First-principles data

With DFT (r2SCAN), we obtain for MgZnSi2Sb3P (P1) a wavenumber of the lowest-lying optical phonon at the Brillouin zone centre (negative if imaginary) of 62.96 cm-1.
Calculations on In4Co4BiSb3 (P-43m) (+2% uniaxial strain along [110], other dimensions held) with DFT-PBEsol yield a wavenumber of the lowest-lying optical phonon at the Brillouin zone centre (negative if imaginary) of 54.72 cm-1.
Calculations on B20 AlPt (#198) (+1.6% equibiaxial strain in (111)) with DFT-PBEsol yield a wavenumber of the lowest-lying optical phonon at the Brillouin zone centre (negative if imaginary) of 92.67 cm-1.
Calculations on 1T-HfSe2 (P-3m1) (-0.8% uniaxial strain along [1-100]) with vdW-DF3-opt1 yield a wavenumber of the lowest-lying optical phonon at the Brillouin zone centre (negative if imaginary) of 93.94 cm-1.
With DFT-PBEsol, we obtain for delafossite AlCuO₂ (#166) (+0.8% [112̄0] uniaxial strain) a wavenumber of the lowest-lying optical phonon at the Brillouin zone centre (negative if imaginary) of 154.5 cm-1, a mean electronic dielectric constant ε∞ of 5.715 and an orientationally averaged refractive index in the long-wavelength limit of 2.391. Experiment gives unstrained AlCuO2 (R-3m) an electronic permittivity of 3.6 (single crystal, along c, refractive index from interference fringes).
With DFT-PBEsol, we obtain for KLiMgTe₂ (#119) a wavenumber of the lowest-lying optical phonon at the Brillouin zone centre (negative if imaginary) of 60.59 cm-1, a mean electronic dielectric constant ε∞ of 5.147, an average lattice thermal conductivity at 300 K of 0.895 W/mK, a c-axis lattice thermal conductivity at 300 K of 0.585 W/mK, an isotopically pure lattice thermal conductivity κ_pure at 300 K, averaged over x, y and z of 0.925 W/mK and an orientationally averaged refractive index in the long-wavelength limit of 2.269.
With DFT-PBEsol, we obtain for Ga₂Mg₂SrZn₂ (#166) a wavenumber of the lowest-lying optical phonon at the Brillouin zone centre (negative if imaginary) of 70.59 cm-1, an ab-plane electron-phonon resistivity at 300 K of 12.47 micro-ohm cm, a phonon-induced electrical resistivity in the c direction at 300 K of 39.03 micro-ohm cm, an EPC constant λ of 0.299 and an electron mean free path (EMFP) at 300 K of 12.71 nm.
Calculations on GeMnRhTi (#216) with PET-OMat-S (machine-learned potential) yield a wavenumber of the lowest-lying optical phonon at the Brillouin zone centre (negative if imaginary) of 206.8 cm-1.
Calculations on MoRu₃Ti₄ (#123) with SevenNet-l3i5 (machine-learned potential) yield a wavenumber of the lowest-lying optical phonon at the Brillouin zone centre (negative if imaginary) of 65.18 cm-1.
Calculations on ordered Ti₀.₂₅Hf₀.₇₅B (#25) with PET-OMAD-S (machine-learned potential) yield a wavenumber of the lowest-lying optical phonon at the Brillouin zone centre (negative if imaginary) of 105.6 cm-1.
Calculations on BaMgO₆SrW (#216) (external pressure of 5 GPa) with DFT-PBEsol yield a wavenumber of the lowest-lying optical phonon at the Brillouin zone centre (negative if imaginary) of -68.82 cm-1.
Calculations on HIOZr (#166) (at the lattice parameters of ThOHI) with r2SCAN+D3(BJ) yield a wavenumber of the lowest-lying optical phonon at the Brillouin zone centre (negative if imaginary) of -154.8 cm-1.